MVS predicts that FeSn2 in I4/mcm has an electronic DOS in a window of about ±0.2 eV centered on the Fermi energy of 0.507 states/eV per atom, a spin polarisation in the vicinity of the Fermi level of -33.89 % and a largest on-site spin moment of 2.274 Bohr magnetons. In experiments on it, the ordered moment is 1.7 μB (for Fe, 5 K, magnetic structure in MAGNDATA).